Compound, Space group, Case, Functional, Remark, Result, lab value
MgZnSeTe, Pmm2, +0.5% biaxial strain in the (001) plane, PBEsol, -, a-axis lattice constant 4.231 angstrom; cell length b 4.298 angstrom; lattice parameter c 6.012 angstrom; density 4.500 g/cc; average nearest-neighbor distance 2.549 angstrom; shortest Se–X distance (X in the first shell) 2.502 angstrom, -
ordered SnS0.5Se0.5, -, "ultrathin sheet, using the Pb2SSe cell parameters", revTPSS, "doubtful: the k-points may have missed a band edge, or a crossing of bands", electron affinity (EA) 3.39 eV, -
Cu4PtNi2Al, R-3m, -, PW91, -, DOS near EF (about ±0.2 eV) 0.502 states/eV per atom, -
zinc-blende BP, -, -, PBEsol, without LO-TO splitting, maximum zone-center phonon frequency (no LO-TO splitting) 811 cm-1, "highest zone-centre phonon 794 cm⁻¹ (zinc blende, 300 K, Raman scattering)"
ordered Mg0.6Zn0.4O, C2/m, "(001) in-plane biaxial strain of +1.6%, no out-of-plane cell relaxation", PBE, -, electron effective mass m* 0.26 m₀, -
Ir2NiRu, P3m1, -, PBEsol, -, lowest zone-center optical phonon frequency (negative if imaginary) 96.23 cm-1, -
ScInO3, Cm, -, MACE-MPA-0 (machine-learned potential), -, ΔHf -2.64 eV per atom, -
MnTe2Zr6, P-62m, -3% equibiaxial strain in (10-10), PBE, -, magnetic moment 0.10 μB/atom, -
inverse perovskite Ba3PbO, Pm-3m, -2.4% biaxial strain in the (001) plane, B3LYP, -, calculated band gap Eg 0.56 eV, -
S2TeZn3, P3m1, -, PBE0, -, calculated minimum direct energy gap 1.779 eV, -
Cl12InK4Ta, R-3m, -, HSE06@PBE, -, calculated band gap Eg 3.22 eV, -
ordered HgS0.4Se0.6, I-4m2, -, Stillinger-Weber (force field), -, cell volume per atom 26.9 A^3/atom, -
MoSb2, Pnnm, using the CrSb2 cell parameters, PBEsol, -, "average nearest-neighbor distance 2.644 angstrom; ⟨dNN⟩ (Mo site, 6-fold coordination) 2.651 angstrom", -
ThTi2O6, C2/c, +1% uniaxial strain along [010], r²SCAN+rVV10, doubtful, harmonic mean of the directional hole effective masses 2.322 m₀, -
ordered Ba0.5Ca0.5TiO3, P4/mmm, -1% [110] uniaxial strain, rigid-ion Morse (force field), -, "strain energy per atom 0.993 meV/atom; uniaxial stress (+ tensile, − compressive) -2.648 GPa", -
Al2Os, I4/mmm, -1.6% equibiaxial strain in (001), r2SCAN, -, lowest zone-center optical phonon frequency (negative if imaginary) 264.3 cm-1, -